First-principles data

Crystal & Symmetry & lab value & Theory & Result \\
\hline
AgMg2InSe4 & Cm & - & DFT-r2SCAN & a-axis lattice thermal conductivity at 300 K (r2SCAN, phonon BTE) 0.94 W m⁻¹ K⁻¹; lattice contribution to the thermal conductivity along b at 300 K (Boltzmann transport, r2SCAN meta-GGA) 1.74 W m⁻¹ K⁻¹; κph ∥ c (300 K, BTE, r2SCAN) 1.13 W m⁻¹ K⁻¹; phonon MFP at 50% of cumulative κL at 300 K from the Boltzmann transport equation with r2SCAN 8.2 nm; κL (avg., isotopically pure, 300 K, r2SCAN-BTE) 1.28 W m⁻¹ K⁻¹; Γ_4ph/Γ_total of heat-carrying phonons at 300 K (r2SCAN, BTE) 29.8 % \\
CaPd4Si3 & P21/m & - & DFT-r2SCAN & formation energy from the elements -0.70 eV/atom \\
Cs8NaAu6 & R-3 & - & DFT-r2SCAN & ρ 5.60 g cm⁻³; energy relative to the most stable decomposition products 44 meV atom⁻¹; cohesive energy 2.07 eV/atom; N(EF) 0.47 per eV per atom \\
Li2Ni2Si & R-3m & - & DFT-r2SCAN & average interband ε2 from 800 to 2500 nm 23.9; ⟨σ_abs⟩/V over the 700–1350 nm band for a small sphere in H₂O 6.4 μm² per μm³; ⟨σ_abs⟩/V over the 400–700 nm band for a small sphere in H₂O 24.6 μm² per μm³ \\
m-Li2ZrO3 & - & smallest direct gap = 5.5 eV (powder, UV-vis diffuse reflectance) & DFT-r2SCAN & calculated band gap 4.47 eV \\
LaPt3Si & P4mm & superconducting temperature = 0.6 K & isotropic Eliashberg theory in r2SCAN & superconducting critical temperature Tc (isotropic Migdal–Eliashberg, r2SCAN) 1.6 K \\
SrGeTeO6 & P312 & - & DD-RSH-CAM with spin-orbit coupling & calculated band gap 7.18 eV \\
Cu2ZnIn2S5 & Cm & - & DFT-r2SCAN & cell volume per atom 20.9 Å³/atom \\
TlAc3O6 & Cmc21 & - & Boltzmann equation in r2SCAN & r2SCAN BTE coherent share of κ_lat at 300 K 9.88 %; κph anisotropy (most conductive over least conductive direction) at T = 300 K in r2SCAN 1.53; lattice thermal conductivity along the least conductive direction at 300 K (r2SCAN) 2.42 W m⁻¹ K⁻¹; r2SCAN average phonon linewidth-to-frequency ratio at 300 K 2.6 %; Tr(κL)/3 at 300 K from DFT (r2SCAN) and the Boltzmann transport equation 2.86 W m⁻¹ K⁻¹ \\
Sc2NbN3 & P-3m1 & - & DFT-r2SCAN & formation energy from the elements -1.90 eV/atom \\
Y4Te7 & P-42m & - & r2SCAN+rVV10 & cell volume per atom 30.0 Å³/atom \\
Sb4TeS2 & R-3m & - & Meep, on r2SCAN+rVV10 & wire-grid polarizer extinction ratio at 193 nm 10.4 dB; 193 nm transmittance as a wire-grid polarizer 25 % \\